First-principles data

Formula, Space group, System, observed, Theory, Remark, B0 [GPa]
orthorhombic RuPtPdNi, Pmmm, -, -, PET-OMat-S (machine-learned potential), -, 219
orthorhombic W2SiGe, Pmmm, -, -, PET-OMat-S (machine-learned potential), -, 197
cubic Ca3GeSe4, Pm-3m, -, -, PET-MAD-S 1.6 (machine-learned potential), -, 52
TaNbMo2C2, P3m1, -, -, PET-OMat-S (machine-learned potential), -, 241
cubic ZrPtGe, F-43m, -, -, DFT-PBEsol, -, 159
tetragonal HfNbCN, P4/mmm, -, -, PET-MAD-S 1.6 (machine-learned potential), -, 249
trigonal Al2NP, P3m1, -, -, DFT-PBE, -, 111
monoclinic NbW4Ge3Si7, Cm, -, -, PET-OMat-S (machine-learned potential), -, 192
hexagonal LiBr, P63/mmc, -, LiBr (Fm-3m): bulk modulus = 26.3 GPa (4.2 K), DFT (r2SCAN), -, 28
monoclinic MgCd2ZnS4, Pm, -, -, DFT-PBEsol, -, 63
Mg6GaSn, P4/mmm, -, -, SevenNet-0 (machine-learned potential), -, 40
cubic NbOs2, Fd-3m, -, -, PET-OMat-S (machine-learned potential), -, 301
cubic BaTaO3, Pm-3m, -, -, DFT-PBE, -, 178
Fe6NiPt, P4/mmm, -, -, PET-OMat-S (machine-learned potential), doubtful: it relaxed to a cell whose proportions differ from the given one's by over 8%, 135
HfVSi8C10, Cm, -, -, PET-OMat-S (machine-learned potential), -, 193
hexagonal TaMoCo4, P-6m2, -, -, MACE-MPA-0 (machine-learned potential), -, 219
tetragonal Pb3HfTi2O9, P4mm, -, -, DFT-PBE, -, 60
L12 FeCu3, -, -, -, DFT-PBE, not the ground state, 138
wurtzite GaP, P63mc, -, GaP (F-43m): bulk modulus = 88 GPa (293 K), GFN1-xTB (tight binding), -, 69
hexagonal TiWGe, P-62m, -, -, PET-OMat-S (machine-learned potential), -, 185
cubic TaSTe, F-43m, -, -, PET-OMat-S (machine-learned potential), doubtful: the cell is unstable against strain in DFT, 57
hexagonal WMoO4, P-6m2, -, -, optB88-vdW, -, 120
monoclinic Lu2HfSiO7, Cm, -, -, SevenNet-0 (machine-learned potential), -, 120
Ga2PAs, P3m1, on the lattice of In2PAs, -, PET-OMat-S+D3(BJ) (machine-learned potential), -, 19